Computed values

DFT (r2SCAN) gives CdMnO2 (R-3m) (biaxially strained by +2.4% in the (0001) plane) a computed band gap Eg of 0.00 eV.
PBE+D3(BJ) predicts that BiNbSe4 (P2/m) (under biaxial strain of +4.5% in the (100) plane, other dimensions fixed) has a nearest-neighbor distance averaged over all atoms of 2.670 Å, a distance from niobium to the closest atom in its first coordination shell of 2.589 Å and a distance from niobium to the furthest atom in its first coordination sphere of 2.664 Å.
PBE+D3(BJ) gives AlB3N4 (Pmm2) (at 2 GPa) a distance from boron to the furthest atom in its first coordination sphere of 1.576 Å and a ΔV/V0 of -5.458 %.
MACE-MPA-0 (machine-learned potential) predicts that RuNbO4 (Cmmm) has a minimum optical phonon frequency ω_min at the Γ point (imaginary modes negative) of -98.79 cm⁻¹.
DFT (PBE) predicts that rutile tin(IV) oxide (biaxially strained by -2.4% in the (110) plane) has a ΔE vs. the undeformed cell of 23.63 meV atom⁻¹ and a ⟨σ∥⟩ (tension positive) of -12.81 GPa.
PET-MAD-S 1.6 (machine-learned potential) predicts that L12 PaIr3 (biaxially strained by -1.2% in the (001) plane) has a ΔE vs. the undeformed cell of 6.050 meV atom⁻¹ and a ⟨σ∥⟩ (tension positive) of -4.820 GPa.
SevenNet-l3i5 (machine-learned potential) predicts that Sc5Al2N7 (C2/m) has an atomic volume of 10.8 Å3/atom.
revPBE+D3(BJ) predicts that ilmenite-type magnesium metagermanate (at a pressure of 1.5 GPa) has an atomic volume of 9.9 Å3/atom. In the lab, MgGeO3 (R-3) at ambient pressure shows a volume of 9.67 Å³/atom (diffraction).